Computed values

| Compound | Space group | System | Functional | Result | measured |
|---|---|---|---|---|---|
| Sn3MgO4 | Amm2 | +4.5% shear strain between [010] and [100] | DFT-HSE06 | computed smallest direct gap 2.936 eV | - |
| VFe4AlSi2 | R-3m | -1.5% biaxial strain in the (10-10) plane | DFT-r2SCAN | energy relative to the unstrained cell 8.666 meV/atom; mean in-plane stress, positive in tension -8.905 GPa | - |
| SrIrCuZn | R3m | -0.5% uniaxial strain along [1-100] | DFT-PBEsol | computed band gap 0.00 eV | - |
| CePtIn3 | I4mm | - | DFT-PBEsol | volume 23.5 Å³/atom | - |
| SrPdH4 | Immm | +3% shear strain between [001] and [100] | DFT-PBEsol | energy relative to the unstrained cell 0.409 meV/atom; shear stress 0.369 GPa | - |
| Ti3AlC | Pm-3m | -1.2% biaxial strain in the (001) plane | DFT-PBEsol | density of states within about 0.2 eV of the Fermi level 0.574 states/eV per atom; energy relative to the unstrained cell 5.132 meV/atom; mean in-plane stress, positive in tension -4.949 GPa | - |
| ordered Ge0.25Si0.75 | P-6m2 | -2% biaxial strain in the (0001) plane | Tersoff (force field) | energy relative to the unstrained cell 11.01 meV/atom; mean in-plane stress, positive in tension -4.371 GPa | - |
| YAlGe | P-6m2 | - | PET-OMat-S (machine-learned potential) | volume 20.9 Å³/atom | YAlGe (Cmcm): volume = 20.31 Å³/atom (diffraction) |
| RbMgSbI6 | P312 | at 8 GPa | RS-DDH | computed band gap 3.03 eV | - |
| ZnAlNO | Pca21 | - | r2SCAN+D3(BJ) | lowest optical phonon at the zone centre (negative if imaginary) 125.8 cm⁻¹; mean electronic relative permittivity 4.093; long-wavelength refractive index (mean over directions) 2.023 | - |
| ordered InSe0.5S0.5 | R3m | - | PBEsol+D3 | lowest optical phonon at the zone centre (negative if imaginary) 44.36 cm⁻¹ | - |
| BaMg2Sb2 | I4/mmm | - | DFT-PBEsol | volume 29.8 Å³/atom | BaMg2Sb2 (P-3m1): volume = 31.92 Å³/atom (diffraction) |
| cobalt hexafluorozirconate | R-3 | at 3 GPa | HISS | computed band gap 6.60 eV | - |
| Sr3PbS4 | P4/mmm | - | DFT-r2SCAN | mean electron mass 0.23 m_e | - |
| Rb5AuI4 | I4/mmm | +1.5% biaxial strain in the (001) plane | DFT-HSE06 | computed band gap 3.53 eV | - |
| CaSc2SnO6 | R3 | - | DFT-HSE06 | computed smallest direct gap 5.443 eV | - |
| NiAlGe | F-43m | +0.8% uniaxial strain along [110] | DFT-PBEsol | volume 14.6 Å³/atom | - |
| MgLaY | I4mm | +2.25% shear strain between [110] and [001] | DFT-r2SCAN | lowest optical phonon at the zone centre (negative if imaginary) 47.15 cm⁻¹ | - |
| wurtz-kesterite Ag2ZnSiS4 | - | +3% biaxial strain in the (010) plane, other dimensions held | DFT (LDA) | computed smallest direct gap 1.456 eV | unstrained Ag2ZnSiS4 (monoclinic, Pc): band gap = 3.28 eV (direct) |
| Fe2CoPd2Ni | P4mm | - | MS1 | net moment 1.54 μB/atom | - |
| MgCu2Zn3 | P6/mmm | - | OFR2 | density of states within about 0.2 eV of the Fermi level 0.271 states/eV per atom | - |
| delafossite silver aluminum oxide | R-3m | - | DFT-HSE06 | lattice constant a 2.889 Å; lattice constant c 18.33 Å; density 6.273 g/cm³; mean distance to the nearest neighbour 1.966 Å; mean distance from Ag to its 2 nearest neighbours 2.102 Å | a = 2.887, c = 18.316 Å (3-layer polytype, powder XRD) |
| ordered In0.25Al0.75P | Amm2 | - | BEEF-vdW | volume 22.2 Å³/atom | - |
| YAgF4 | P4/mmm | on the lattice of LaAgF4 | DFT-HSE06 | onset of strong absorption (10 per μm) 7.310 eV; reflectance at 589 nm 3.777 %; refractive index at 589 nm 1.482; extinction coefficient at 589 nm 0.000; refractive index at 193 nm 1.648; extinction coefficient at 193 nm 0.024 | - |